DFT results

At the DFT-PBE level, rocksalt InN shows a shear modulus (Hill average) of 92.87 GPa, a Young's modulus (Hill average) of 232.2 GPa, an elastic constant C11 of 245.6 GPa, an elastic constant C12 of 109.5 GPa, an elastic constant C44 of 114.4 GPa and a Poisson's ratio (Hill average) of 0.250. At the MACE-MPA-0+D3(BJ) (machine-learned potential) level, In4 S2 Se1 Te1 (P3m1, trigonal) shows a shear modulus (Hill average) of 12.22 GPa, a Young's modulus (Hill average) of 31.49 GPa, an elastic constant C11 of 60.84 GPa, an elastic constant C12 of 22.70 GPa, an elastic constant C13 of 10.24 GPa and an elastic constant C33 of 31.72 GPa. At the SevenNet-l3i5 (machine-learned potential) level, zincblende Si0.5Ge0.5 shows a shear modulus (Hill average) of 39.86 GPa, a Young's modulus (Hill average) of 102.4 GPa and an energy relative to the P3m1 structure of 11.32 meV/atom. At the MACE-MPA-0 (machine-learned potential) level, Bi1 Ga1 In1 P1 (Pmm2, orthorhombic) (remark: doubtful: it relaxed to a cell whose proportions differ from the given one's by over 8%) shows a shear modulus (Hill average) of 13.53 GPa, a Young's modulus (Hill average) of 37.02 GPa, a Poisson's ratio (Hill average) of 0.368, a longitudinal speed of sound in a polycrystal of 3.281 km/s, a transverse speed of sound in a polycrystal of 1.497 km/s and an elastic Debye temperature of 163.1 K. According to PET-OMAD-S (machine-learned potential), L12 NbCo3 (Pm-3m, cubic) (at 7.5 gigapascals) has a shear modulus (Hill average) of 148.4 GPa, a Young's modulus (Hill average) of 379.1 GPa, an elastic constant C11 of 425.4 GPa, an elastic constant C12 of 213.0 GPa, an elastic constant C44 of 185.7 GPa and a Poisson's ratio (Hill average) of 0.277. According to PET-OMAD-S (machine-learned potential), Cu1 In1 Te2 (P4/mmm, tetragonal) has a shear modulus (Hill average) of 23.53 GPa, a Young's modulus (Hill average) of 62.48 GPa and an energy relative to the P3m1 structure of 146.2 meV/atom. Measurements on Cu1 In1 Te2 (chalcopyrite, I-42d) find a Young's modulus of 64 GPa (ultrasound). According to EAM (force field), L12 Pd3Fe has a shear modulus (Hill average) of 58.63 GPa, a Young's modulus (Hill average) of 160.0 GPa, an elastic constant C11 of 242.1 GPa, an elastic constant C12 of 174.0 GPa, an elastic constant C44 of 84.29 GPa and a Poisson's ratio (Hill average) of 0.364. Experiment gives Pd3Fe (Pm-3m) a C11 of 206 GPa (L12 ordered (Cu3Au type), 80 K) and a C44 of 90 GPa (L12 ordered (Cu3Au type), 80 K). According to PET-OMat-S (machine-learned potential), Ca2 Cl3 P1 Sn1 (P4/mmm, tetragonal) has a shear modulus (Hill average) of 18.34 GPa, a Young's modulus (Hill average) of 47.91 GPa, an elastic constant C11 of 81.75 GPa, an elastic constant C12 of 12.96 GPa, an elastic constant C13 of 23.24 GPa and an elastic constant C33 of 91.19 GPa. According to GFN1-xTB (tight binding), Al5 N1 P4 (Imm2, orthorhombic) has a shear modulus (Hill average) of 37.57 GPa and a Young's modulus (Hill average) of 95.95 GPa. According to PET-MAD-S 1.6 (machine-learned potential), Ru3AgS3 (P63/m) has a shear modulus (Hill average) of 21.30 GPa, a Young's modulus (Hill average) of 57.99 GPa, an elastic constant C11 of 95.02 GPa, an elastic constant C12 of 47.68 GPa, an elastic constant C13 of 31.82 GPa and an elastic constant C33 of 254.3 GPa. According to SevenNet-0 (machine-learned potential), Ba1 O6 Ru2 Sr1 (P4/mmm, tetragonal) has a shear modulus (Hill average) of 51.85 GPa, a Young's modulus (Hill average) of 138.6 GPa, an elastic constant C11 of 191.6 GPa, an elastic constant C12 of 118.3 GPa, an elastic constant C13 of 113.8 GPa and an elastic constant C33 of 199.6 GPa. According to PET-OMAD-S (machine-learned potential), Cd1 Hg1 Se1 Te1 (P3m1, trigonal) has a shear modulus (Hill average) of 12.48 GPa, a Young's modulus (Hill average) of 34.19 GPa, an elastic constant C11 of 60.41 GPa, an elastic constant C12 of 37.64 GPa, an elastic constant C13 of 31.14 GPa and an elastic constant C33 of 73.82 GPa.